Simulation summary

Crystal; Space group; System; Theory; Remark; Result; observed
PdIr3GeSi3; Pm; on the lattice of PdNi3GeSi3; r2SCAN; -; density of states within about 0.2 eV of the Fermi level 0.269 states/eV per atom; -
KInSTe; Pmm2; -; r2SCAN; -; volume 37 Å³/atom; -
Hf1 S1 Te1; P3m1; +2% uniaxial strain along [11-20], other dimensions held; PBE+D3(BJ); -; "density of states within about 0.2 eV of the Fermi level 0.186 states/eV per atom; mean Fermi velocity 3.615 10⁵ m/s; energy relative to the unstrained cell 2.736 meV/atom; uniaxial stress, positive in tension 1.904 GPa"; -
C7 Si6 Sn1; R3m; -; GFN1-xTB (tight binding); -; electron effective mass 0.74 m_e; -
Cl6 Li2 Re1; R-3; -; HSEsol; not the ground state; largest spin moment on one atom 1.866 μB; -
Cr2 Sb1 Te1; P-6m2; -2.4% biaxial strain in the (0001) plane; SevenNet-0 (machine-learned potential); -; volume 21 Å³/atom; -
CdZn3O4; C2/m; on the lattice of MgZn3O4; LDA; -; "mean distance to the nearest neighbour 2.048 Å; mean distance from the Cd site to its 6 nearest neighbours 2.205 Å"; -
Mo1 N8 Nb7; Pmm2; -; PBE; -; computed band gap 0.0 eV; -
WMoO6; Amm2; at 4.5 GPa; PBE; without LO-TO splitting; highest zone-center phonon 973 cm-1; -
Hg6S2Se3Te; P3m1; -; LDA; without LO-TO splitting; highest zone-center phonon 260 cm-1; -
WO3 (tungsten trioxide); Pm-3m; +2.4% uniaxial strain along [111]; r2SCAN; -; "energy relative to the unstrained cell 4.901 meV/atom; uniaxial stress, positive in tension 4.947 GPa"; -
Mo1 S8 Ti3; P-6m2; +2.4% uniaxial strain along [11-20]; PBE+D3(BJ); -; "lattice constant c 23.41 Å; density 3.768 g/cm³; mean distance to the nearest neighbour 2.412 Å; shortest distance from S to its first shell of neighbours 2.407 Å; longest distance from S to its first shell of neighbours 2.437 Å; mean transverse strain -0.567 %"; -
C1 Ga2 Ge1; P63/mmc; -; r2SCAN; -; density of states within about 0.2 eV of the Fermi level 0.187 states/eV per atom; -
HfNCl (hafnium nitride chloride); R-3m; +1.5% biaxial strain in the (0001) plane, other dimensions held; r²SCANh; -; computed smallest direct gap 3.493 eV; unstrained HfNCl (R-3m): smallest direct gap 4.0 eV (powder, optical spectroscopy)
Sc2InAlO6; P-6m2; -; vdW-DF-cx; -; computed band gap 2.4 eV; -
HfZr2NbO8; P-4m2; +1.5% biaxial strain in the (110) plane; PBEsol; -; "lattice constant a 3.579 Å; lattice constant c 10.37 Å; density 7.274 g/cm³; mean distance to the nearest neighbour 2.059 Å; shortest distance from Zr to its first shell of neighbours 2.068 Å; longest distance from Zr to its first shell of neighbours 2.070 Å"; -
Ti2Ga3; P4/m; -; PBEsol; -; "density 6.670 g/cm³; mean distance to the nearest neighbour 2.626 Å; lattice constant a 6.206 Å; lattice constant c 3.942 Å; mean distance from the Ti site to its 12 nearest neighbours 2.787 Å"; a = 6.284, c = 4.01 Å (diffraction)
ordered CdS0.75Se0.25; Cm; -; PBE; -; "lattice constant a 15.67 Å; lattice constant b 4.247 Å; lattice constant c 7.354 Å; density 4.803 g/cm³; mean distance to the nearest neighbour 2.584 Å; β of the conventional cell 118.0 °"; -
Ge1 S1 Se1; -; free-standing 2D crystal; RPBE+D3; doubtful; electron affinity 5.4 eV; -
O9 Ru2 Sr3 Ti1; Cmmm; -; SevenNet-0 (machine-learned potential); -; bulk modulus 159 GPa; -
ordered In0.75Ga0.25Te; -; free-standing 2D crystal, -3% biaxial strain in its plane; PBE; doubtful; energy relative to the unstrained cell 14.72 meV/atom; -
Ga5AlAs6; Cm; -; PET-OMAD-S (machine-learned potential); -; formation energy -0.3 eV/atom; -
Mg1 O6 Ti2 Zn1; C2/c; -; rSCAN; -; electron effective mass 2.56 m_e; -
Ag2 Cu1 I1 S3 Te1; Cm; -; PBE; -; hole mass (harmonic mean over directions) 0.818 m_e; -